DFT results

When B₆PAs₃Sb₂ [P3m1] is calculated with PBEsol+D3(BJ), the calculated largest eigenvalue gap in the neighborhood of the Fermi level is 0.358 eV and the calculated E_LUMO − E_HOMO is 0.358 eV.
When Bi-site In in LaCu₂BiO₂Se₂ [P4mm] (1 of 4 replaced) is calculated with M11, the calculated largest eigenvalue gap in the neighborhood of the Fermi level is 5.506 eV and the calculated E_LUMO − E_HOMO is 5.506 eV.
When FrTl3I4 [Cmmm] is calculated with HSE06, the calculated largest eigenvalue gap in the neighborhood of the Fermi level is 3.298 eV and the calculated E_LUMO − E_HOMO is 3.298 eV.
We ran DD-RSH-CAM on Mg2PN3 [Cmc21] and found that its calculated largest eigenvalue gap in the neighborhood of the Fermi level is 6.107 eV and its calculated E_LUMO − E_HOMO is 6.107 eV. When Mg2PN3 (Cmc21) is measured, the band gap is 5.0 eV (powder, diffuse reflectance).
We ran r2SCAN+D3(BJ) on Ca-site Ag in CaSnO₃ (calcium stannate) [R3̄] (1 of 8 replaced) and found that its calculated largest eigenvalue gap in the neighborhood of the Fermi level is 2.528 eV and its calculated E_LUMO − E_HOMO is 0.000 eV. As measured, undoped CaSnO3 (R-3) has a band gap of 4.4 eV (powder, optical absorption).
When a two-dimensional crystal of CuAsO₂ is calculated with HSE06, the calculated largest eigenvalue gap in the neighborhood of the Fermi level is 3.256 eV and the calculated E_LUMO − E_HOMO is 3.256 eV.
When a neutral Sn-on-Si antisite defect (next to 2 Ge, 1 Si and 1 Sn) in Sn₅Ge₃Si₆ [P1] (supercell size: 28 atoms) is calculated with r2SCANh, the calculated largest eigenvalue gap in the neighborhood of the Fermi level is 0.726 eV and the calculated E_LUMO − E_HOMO is 0.726 eV.
We ran r2SCAN+D3(BJ) on ordered In₀.₆Al₀.₄As [I4̄m2] and found that its calculated largest eigenvalue gap in the neighborhood of the Fermi level is 0.934 eV and its calculated E_LUMO − E_HOMO is 0.934 eV.
We ran OFR2 on a neutral O vacancy (site 2 of 6) in Ta2NbVO10 [Amm2] (28-atom cell) (remark: doubtful) and found that its calculated largest eigenvalue gap in the neighborhood of the Fermi level is 1.768 eV.
When ZnGeO₃ (zinc metagermanate) [Pnma] is calculated with HISS, the calculated largest eigenvalue gap in the neighborhood of the Fermi level is 5.437 eV and the calculated E_LUMO − E_HOMO is 5.437 eV.
We ran PBEsol on MgGa₁₁Al₂N₄P₁₀ [P1] and found that its calculated largest eigenvalue gap in the neighborhood of the Fermi level is 0.525 eV and its calculated E_LUMO − E_HOMO is 0.000 eV.
When Ag-site Cd in Ag₃NbS₄ [P4̄3m] (1 of 12 replaced) is calculated with WC, the calculated largest eigenvalue gap in the neighborhood of the Fermi level is 1.161 eV and the calculated E_LUMO − E_HOMO is 0.082 eV.